{"formula": "HfTiWMoSi4", "sg": "Pmm2", "case": "1 + 1 superlattice", "xc": "PET-MAD-S 1.6 (machine-learned potential)", "V/N [Å³ per atom]": 15}
{"formula": "Hg1 S1 Se1 Zn1", "sg": "P3m1", "case": "3 + 3 superlattice", "xc": "PBEsol+D3", "V/N [Å³ per atom]": 24}
{"formula": "AuCu3-type ThSn3", "sg": "Pm-3m", "experimental value": "volume 26.31 Å³/atom (diffraction)", "xc": "DFT (r2SCAN)", "V/N [Å³ per atom]": 27}
{"formula": "Ge2 Sc1 V1", "sg": "Pmn2_1", "xc": "WC", "V/N [Å³ per atom]": 16}
{"formula": "PdNiGe2", "sg": "Pmn21", "xc": "DFT-PBEsol", "V/N [Å³ per atom]": 15}
{"formula": "Hf1 S2 Se2 W1", "sg": "P3m1", "case": "1 + 1 superlattice", "xc": "PBE+D3(BJ)", "V/N [Å³ per atom]": 21}
{"formula": "Al1 As1 Ga3 P2 Sb1", "sg": "Pm", "case": "2 + 2 superlattice", "xc": "DFT-PBE", "V/N [Å³ per atom]": 24}
{"formula": "FeCoNi", "sg": "P3m1", "xc": "EAM (force field)", "V/N [Å³ per atom]": 11}
{"formula": "2H-tungsten(IV) selenide", "experimental value": "volume 20.26 Å³/atom (diffraction)", "xc": "PET-OMat-S+D3(BJ) (machine-learned potential)", "V/N [Å³ per atom]": 20}
{"formula": "palladous chloride", "sg": "C2/c", "experimental value": "PdCl2 (Pnnm): volume 23.33 Å³/atom (diffraction)", "xc": "rev-vdW-DF2", "V/N [Å³ per atom]": 23}
{"formula": "MoWSe2Te2", "sg": "P3m1", "case": "2 + 2 superlattice", "xc": "MACE-MPA-0+D3(BJ) (machine-learned potential)", "V/N [Å³ per atom]": 22}
{"formula": "C1 Hf2 N3 Zr2", "sg": "Cm", "case": "4 + 4 superlattice", "xc": "DFT (r2SCAN)", "V/N [Å³ per atom]": 12}
{"formula": "Mn3Sn", "sg": "P63/mmc", "experimental value": "volume 15.77 Å³/atom (diffraction)", "xc": "MACE-MPA-0 (machine-learned potential)", "V/N [Å³ per atom]": 14}
{"formula": "B31 rhodium monosilicide", "experimental value": "RhSi (P21/c): volume 13.04 Å³/atom (diffraction)", "xc": "SevenNet-0 (machine-learned potential)", "V/N [Å³ per atom]": 14}
{"formula": "Ni1 Pd1", "sg": "P-6m2", "case": "1 + 1 superlattice", "xc": "DFT-PBE", "V/N [Å³ per atom]": 13}
{"formula": "Ag1 Au1", "sg": "P4/nmm", "case": "2 + 2 superlattice", "xc": "DFT-PBEsol", "V/N [Å³ per atom]": 17}